Calculated properties

Formula & Space group & System & observed & Method & Mean atomic volume [Å³/atom] \\
\hline
AuBSe$_2$ & P3m1 & - & - & DFT-r2SCAN & 20.3 \\
HfZr2N3 & P-3m1 & +1% uniaxial strain along [11-20] & - & DFT-r2SCAN & 12.0 \\
W$_2$MoReS$_8$ & Imm2 & -3.6% [100] uniaxial strain & - & optB88-vdW & 18.1 \\
Ti$_4$MoN$_5$ & C2/m & -2% (001) biaxial strain & - & GFN1-xTB (tight binding) & 9.2 \\
YScAlN$_3$ & Imm2 & - & - & BLYP & 12.1 \\
MgZnCl$_4$ & C2/m & +1.2% (100) biaxial strain & - & PBE+D3(BJ) & 22.0 \\
CoPt & Pm-3m & - & CoPt (P4/mmm): volume 13.34 Å³/atom (diffraction) & PW91 & 13.8 \\
Sn2CGe & R3m & - & - & DFT (LDA) & 21.3 \\
germanium carbide (GeC) & Imm2 & - & - & DFT (LDA) & 13.6 \\
double perovskite strontium zinc tungstate & P2$_1$/c & +0.75% [010] uniaxial strain & unstrained Sr2ZnWO6 (P21/c): volume 12.52 Å³/atom (diffraction) & PET-MAD-S 1.6 (machine-learned potential) & 12.5 \\
wurtzite zinc sulfide & - & starting from the wurtzite structure & volume 19.81 Å³/atom (diffraction) & r2SCAN+D4 & 19.4 \\
HgPbSe$_2$ & P4mm & at a pressure of 2 GPa & - & vdW-DF-cx & 26.5 \\
FeCoO2 & P3m1 & +0.75% uniaxial strain along [0001] & - & DFT-PBEsol & 9.4 \\
gray antimony (Sb) & - & +1% (0001) biaxial strain & unstrained Sb (R-3m): volume 29.96 Å³/atom (4 K, diffraction) & DFT (LDA) & 30.0 \\
K4CrPtF12 & R-3m & +1% biaxial strain in the (0001) plane & - & DFT-PBE & 17.1 \\
Ba2CaWO6 & I4/m & -4.5% biaxial strain in the (110) plane & unstrained Ba2CaWO6 (I4/m): volume 14.76 Å³/atom (diffraction) & PET-OMAD-S (machine-learned potential) & 13.8 \\